Q: What does PET-OMat-S (machine-learned potential) give for a neutral Mg vacancy (site 2 of 3) in Mg5Y6Bi (Immm) (24-atom cell, from the pure elements)?
A: The defect formation energy is 1.52 eV.

Q: What does PBEsol give for a film with its surfaces parallel to the (100) planes of PtSiS (approx. thickness 9 Å, Te instead of the outermost S)?
A: The EA is 4.56 eV.

Task: estimate the vdW-DF3-opt2 result for BN (P-6m2).
Answer: volume 8.8 Å3/atom
As measured, BN (F-43m) has a volume of 5.91 Å³/atom (diffraction).

Q: What does r²SCAN give for Cd substituting for Bi (3-fold site) in pilsenite (Bi4Te3) (R-3m) (1 in 16)?
A: The unit-cell edge length a is 4.462 angstrom, the cell parameter along the c axis is 43.12 angstrom, the ⟨d⟩ from the doped site to its 3 NNs is 2.934 angstrom and the atomic volume change ΔΩ/Ω_0 is -1.504 %.